| Formula | Space group | System | Method | Volume per atom [Å^3/atom] | measured |
|---|---|---|---|---|---|
| rhombohedral GaP (gallium(III) phosphide) | R-3m, no. 166 | - | PBE+D3 | 21 | GaP (F-43m): volume 20.24 Å³/atom (diffraction) |
| cubic rubidium magnesium fluoride | - | - | PET-MAD-S 1.6+D3(BJ) (machine-learned potential) | 13 | - |
| Ge5C7 | P3m1 | -2% biaxial strain in the (0001) plane | rVV10 | 11 | - |
| Hf2ZrNbO8 | Pmm2 | - | DFT (PBEsol) | 11 | - |
| trigonal HfTa2C2Si | P-3m1, no. 164 | under 10 GPa pressure | MACE-MPA-0 (machine-learned potential) | 13 | - |
| SnSiTe | P4/nmm | - | rev-vdW-DF2 | 26 | - |
| orthorhombic InAl2N3 | Cmc21, no. 36 | biaxial ε∥ = +1%, (001) plane | PET-OMat-S (machine-learned potential) | 12 | - |
| rhombohedral PdBrI | R3m, no. 160 | - | rev-vdW-DF2 | 26 | - |
| Sn3SiO8 | Cmmm | - | DFT-LDA | 11 | - |
| hcp cobalt | - | biaxial ε∥ = -0.8%, (0001) plane | DFT (PBE) | 11 | unstrained Co (P63/mmc): volume 11.07 Å³/atom (diffraction) |
| tetragonal Mg2HgZnO4 | P4/mmm, no. 123 | - | DFT-LDA | 11 | - |
| rhombohedral YCu3Se3 | R-3, no. 148 | - | DFT (PBEsol) | 19 | - |
| monoclinic SnGe2Si3N8 | Pm, no. 6 | -1% axial strain in the [001] direction | PBE+D3(BJ) | 12 | - |
| orthorhombic CaTiO2Cl2 | Pmm2, no. 25 | - | vdW-DF-cx | 19 | - |
| tetragonal SrNi2Ge2 | I4/mmm, no. 139 | - | DFT (PBEsol) | 17 | - |
| tetragonal ordered CdSe0.5Te0.5 | P-4m2, no. 115 | - | PBE+D3(BJ) | 32 | - |